DFT results

PET-OMat-S (machine-learned potential) run on 9R-zinc monosulfide in R3m, (11-20) surface plane, thickness t = 5.8 Å finished: E_surf = 0.41 J/m^2
GGA-PBEsol run on Y2Sc2In3N7 in Imm2 finished: enthalpy of formation = -1.00 eV/atom
r²SCAN run on Fe4Co in C2/m, (100) surface, 10.5 Å film (remark: doubtful) finished: average DOS within approximately ±0.2 eV of the Fermi level = 1.791 states/eV per atom
GGA-PBEsol run on CuH (cuprous hydride) in P6_3mc finished: unit-cell parameter a = 2.820 Å, c-axis length = 4.484 Å; vs experiment: a = 2.899, c = 4.623 Å (wurtzite)
r2SCAN+SOC run on Ba3P in P-31m, La substituting for Ba, 1 in 18 finished: average DOS within approximately ±0.4 eV of the Fermi level = 1.203 states/eV per atom
GGA-PBE run on cinnabar-type cadmium(II) telluride, antimony at the tellurium position, 1 of 12 replaced (remark: doubtful) finished: ΔE_sub = 1.27 eV
r²SCAN run on MoCrAl in I4mm, (110) surface plane, thickness t = 11.0 Å (remark: doubtful) finished: average DOS within approximately ±0.2 eV of the Fermi level = 0.755 states/eV per atom
GGA-PBE run on δ-WN in P-6m2, Sb substituting for W, 25% Sb finished: average DOS within approximately ±0.4 eV of the Fermi level = 0.362 states/eV per atom
GGA-PBE run on L12 AgPt3 in Pm-3m finished: mean atomic volume = 16.0 Å³ per atom; vs experiment: volume = 14.83 Å³/atom (diffraction)
PW91 run on Mo6GaSb in Pm-3, neutral antimony monovacancy, 32-atom supercell finished: average DOS within approximately ±0.4 eV of the Fermi level = 0.543 states/eV per atom
GGA-PBE run on InBi (indium monobismuthide) in P4/nmm, (100) surface plane, thickness t = 7.3 Å (remark: doubtful: it includes the strain energy of another functional's geometry) finished: E_surf = 0.33 J/m^2
GGA-PBE run on Hf2GeSiO8 in I-4, niobium at the hafnium position (site 2 of 2), 1 of 4 replaced finished: calculated maximum gap around the Fermi energy = 2.582 eV, calculated electronic gap between occupied and empty levels = 1.027 eV
r²SCAN run on Ca2HfGeO6 in Fm-3m (remark: doubtful) finished: directional harmonic mean hole mass ⟨1/mh*⟩⁻¹ = 1.181 mₑ
GGA-PBEsol run on Ga6N5P in P3m1, carbon at the nitrogen position (site 2 of 5), 1 of 15 replaced finished: ΔE_sub = 1.84 eV
LDA run on Co3Cu2 in Immm finished: magnetic moment per atom = 0.87 μ_B/atom
WC run on alpha-quartz silicon(IV) oxide in P3_221 (remark: doubtful: it includes the strain energy of another functional's geometry) finished: enthalpy of formation = -2.77 eV/atom; vs experiment: formation enthalpy = -910.6 kJ/mol (298.15 K, CODATA key value)
LDA (VWN) run on cubic Laves phase HfW2 finished: average DOS within approximately ±0.4 eV of the Fermi level = 0.464 states/eV per atom
GGA-PBEsol run on hexagonal-diamond Ge in P63/mmc, (11-20) surface, 4.0 Å film, hydrogen-capped finished: conduction band minimum below the vacuum level = 2.71 eV
GGA-PBE run on Ga6P5As in P3m1 finished: calculated maximum gap around the Fermi energy = 1.388 eV, calculated electronic gap between occupied and empty levels = 1.388 eV
GGA-PBE run on NiAl3 (nickel trialuminide) in P2_1/m finished: calculated Eg = 0.00 eV; vs experiment: NiAl3 (Pnma): band gap = 0 eV (metallic, no gap)
r²SCAN run on NiGa2S4 (nickel thiogallate), free-standing 2D crystal finished: calculated maximum gap around the Fermi energy = 1.186 eV, calculated electronic gap between occupied and empty levels = 1.186 eV
PBE+D3(BJ) run on Pt4SSe4Te3 in P3m1, neutral platinum monovacancy (next to 6 Te), 36-atom supercell finished: average displacement of first-nearest-neighbor atoms away from the defect site = -0.100 Å, maximum host-atom displacement = 0.123 Å
rSCAN run on Hf2Ti2CN3 in R-3m, neutral carbon monovacancy, 32-atom cell, chemical potentials of the pure elements (remark: doubtful: it includes the strain energy of another functional's geometry) finished: defect formation enthalpy ΔHf = 1.62 eV
RPBE run on cubic barium zirconium oxide, calcium at the barium position, 1 of 8 replaced (remark: doubtful: it includes the strain energy of another functional's geometry) finished: ΔE_sub = 0.78 eV
r²SCAN run on Ti2Cu in I4/mmm finished: mean atomic volume = 15.2 Å³ per atom
LDA run on BiSbTe3 in R3m, free-standing 2D crystal, 2L finished: calculated smallest valence-to-conduction band gap at the same k-point = 0.465 eV
PET-OMat-S (machine-learned potential) run on TiSb2 (titanium diantimonide) in I4/mcm, cadmium at the antimony position, 1 of 16 replaced finished: ΔE_sub = 0.90 eV
GGA-PBE run on Ag3Sn in Pmmn, (100) surface plane, thickness t = 7.2 Å (remark: doubtful: it includes the strain energy of another functional's geometry) finished: E_surf = 0.53 J/m^2
GGA-PBEsol run on InGaS3 in Cm finished: electron band mass = 0.21 mₑ
PBE+D3(BJ) run on InGaSSe in Cm finished: unit-cell parameter a = 19.59 Å, b = 3.813 Å, c-axis length = 13.23 Å, crystallographic density Dx = 4.846 g/cm^3, average nearest-neighbour interatomic distance = 2.459 Å, angle between the a and c axes of the conventional cell = 124.9 deg
r2SCAN+rVV10 run on YScInN3 in I4mm, neutral nitrogen monovacancy (next to 1 In, 4 Sc and 1 Y), 30-atom cell, chemical potentials of the pure elements finished: defect formation enthalpy ΔHf = 3.20 eV
PBE+D3(BJ) run on Sb2S3 (diantimony trisulfide) in Pnma, bismuth at the antimony position (3-fold site), 1 of 16 replaced finished: unit-cell parameter a = 11.14 Å, b = 3.850 Å, c-axis length = 10.93 Å, mean distance between the dopant and its 3 nearest neighbours = 2.701 Å, ΔV_atom/V_atom = 0.290 %